When In3S4 (space group C2/m, no. 12) is calculated with PBEsol, the volume is 23 A^3/atom. In the lab, In3S4 (Fd-3m) shows a volume of 22.02 Å³/atom (diffraction). When Nb3Sb2 (space group R-3m, no. 166) (at 2 GPa) is calculated with PET-OMat-S (machine-learned potential), the volume is 21 A^3/atom. When Pb2Cd2S3Se (space group P4/mmm, no. 123) is calculated with MACE-MPA-0 (machine-learned potential), the volume is 25 A^3/atom. When Ag6HgGa (space group P4/mmm, no. 123) is calculated with HISS, the volume is 18 A^3/atom. We ran r²SCAN on ScSbRu2O6 (space group C2/m, no. 12) and found that its volume is 12 A^3/atom. When CaWF6 (space group Fm-3m, no. 225) is calculated with PET-MAD-S 1.6 (machine-learned potential), the volume is 19 A^3/atom. When NbZn2Sn (space group P4/mmm) is calculated with MS-B86bl, the volume is 17 A^3/atom. We ran r2SCAN+D3(BJ)-ATM on thiourea (CH4N2S) phase VI and found that its volume is 10 A^3/atom. We ran MS-PBEl on niobium monosulfide (space group Fm-3m, no. 225) and found that its volume is 16 A^3/atom. Measurements on NbS (P-6m2) find a volume of 15.55 Å³/atom (diffraction). When WRu6Ti5 (space group Cmmm, no. 65) is calculated with PET-OMat-S (machine-learned potential), the volume is 15 A^3/atom. We ran PBEsol on Mn5GaAl4 (space group P4/mmm) and found that its volume is 12 A^3/atom. When Pb6Si3C (space group R3m, no. 160) is calculated with r²SCAN, the volume is 30 A^3/atom. We ran PBEsol on AgCdGaTe2Se (space group Cc) (-3% biaxial strain in the (100) plane) and found that its volume is 28 A^3/atom. We ran SOGGA11 on Ru3ZnSi2 (space group P4/mmm, no. 123) (at 9 GPa) and found that its volume is 13 A^3/atom. We ran LDA on antiperovskite Sc3InN and found that its volume is 17 A^3/atom. In the lab, it shows a volume of 17.60 Å³/atom (diffraction). We ran PBEsol on Co6Ni2AgAl6 (space group Fmmm, no. 69) and found that its volume is 12 A^3/atom.